δ-NaAsSe2, structure relaxed with r2SCAN+rVV10
functional: G0W0 from r2SCAN, plus r2SCAN's shift by spin-orbit coupling
calculated minimum direct band gap: 1.98 eV
experimental value: NaAsSe2 (gamma, monoclinic Pc): band gap 1.87 eV (powder, 300 K, diffuse reflectance)

Hg3Se2Br2 (space group C2/m), structure relaxed with r2SCAN+rVV10
functional: evGW0
calculated minimum direct band gap: 2.98 eV
experimental value: band gap 2.22 eV (direct)

PbCu2O2 (space group C2/c)
functional: BLYP
calculated band gap: 0.97 eV
experimental value: band gap 1.7 eV (powder, optical measurement)

rock-salt EuTe (space group Fm-3m), HSE06-optimized structure
functional: r2SCAN with independent particles and HSE06's gap
remark: at long wavelengths
index of refraction: 2.58
optical anisotropy Δn: 0.0795
experimental value: refractive index 2.7 (at 589 nm)

NiTa2S5 (space group Cmcm)
functional: HSEsol
ΔEf: -1.08 eV atom⁻¹

HoB2 (space group P6/mmm)
functional: BLYP
ΔEf: -0.54 eV atom⁻¹

B6P (space group R-3m)
functional: optB86b-vdW
compressional wave velocity vp: 13.2 km s⁻¹
speed of sound (shear): 8.55 km s⁻¹
Debye temperature TD: 1354 K
experimental value: Debye temperature 1160 K (boron carbide type, from elastic constants, sound velocities)

Ce3Ga3Ge2O10S3 (space group P-62c)
functional: DFT (LDA)
Ce spin moment: 0.88 μB

Mn5Si3-type Zr5Si3 (space group P63/mcm)
functional: rev-vdW-DF2
volume per atom: 19.1 Å³/atom
experimental value: volume 18.71 Å³/atom (diffraction)

alpha-Sb2Te3
functional: revPBE
remark: it relaxed far from the starting structure
lattice constant a: 4.355 Å
unit-cell parameter c: 42.019 Å
experimental value: a = 4.25, c = 30.48 Å (hexagonal)

LiYF4 (space group I41/a), on the r2SCAN structure
functional: DD-r2SCANH with spin-orbit coupling
calculated band gap: 13.65 eV
experimental value: optical gap 10.7 eV (single crystal, reflection spectra)

rock-salt EuO
functional: r2SCAN+rVV10
Eu spin moment: 6.63 μB
experimental value: ordered moment 6.9 μB (rock salt, for Eu)

Nb3CuO8 (space group P21/c), r²SCAN-relaxed geometry
functional: B3LYP
calculated band gap: 2.14 eV
experimental value: band gap 1.27 eV (powder, optical absorption edge)

CsCl-type RhSc
functional: vdW-DF-cx
volume per atom: 16.2 Å³/atom
experimental value: volume 16.45 Å³/atom (diffraction)

InBa3S4Cl (space group I4/mcm), structure relaxed with r2SCAN+rVV10
functional: r2SCAN+rVV10 with independent particles and HSE06's gap, where absorption reaches 1 per μm
remark: by direct transitions alone, 0.54 eV above the indirect gap
calculated optical bandgap (Eg^opt): 4.40 eV

VCuRb2S4 (space group Fddd)
functional: vdW-DF2
ΔEf: -1.21 eV atom⁻¹

CdSb (space group Pbca), structure relaxed with r2SCAN+rVV10
functional: B3LYP
calculated minimum direct band gap: 0.99 eV

TiAg2Cs2S4 (space group P42/mcm)
functional: DFT (r2SCAN)
cohesive energy per atom: 3.81 eV atom⁻¹

Sn2RbBr5 (space group I4/mcm), structure relaxed with r2SCAN+rVV10
functional: G0W0 from r2SCAN
calculated minimum direct band gap: 4.19 eV
experimental value: optical gap 3.2 eV (powder, optical spectroscopy)

cooperite (PtS)
functional: BLYP
ΔEf: -0.47 eV atom⁻¹
experimental value: formation enthalpy -82.5 kJ/mol, or -0.428 eV/atom (298 K)

antifluorite Be2C
functional: BEEF-vdW
G_iso: 239 GPa
isotropic modulus of elasticity E: 519 GPa
orientation-averaged Poisson's ratio: 0.0859
second-order elastic constant C11: 585 GPa
second-order elastic constant C12: 20.7 GPa
second-order elastic constant C13: 20.7 GPa
experimental value: Young's modulus 344 GPa (ceramic, 298 K, hot pressed, 92% dense, 90-96% pure, flexure), Poisson's ratio 0.1

ZrGeO4 (space group I41/a)
functional: optB88-vdW
ΔEf: -2.79 eV atom⁻¹

rock-salt RbCl
functional: hybrid DFT (HSE06)
lattice constant a: 6.659 Å
experimental value: a = 6.548 Å (rock salt, 293 K)

Mo2FeRbO8 (space group P-3m1)
functional: revPBE+D3
remark: D3 may have made this false; the highest of several in any direction
long-wavelength LO phonon frequency ωLO: 931 cm⁻¹